How well do first-principles methods describe C3H10Cu2N14 (P-1)?

Volume. Calculations give 9.96 Å³/atom with r2SCAN+rVV10. Measurements give 10.61 Å³/atom (293 K, diffraction).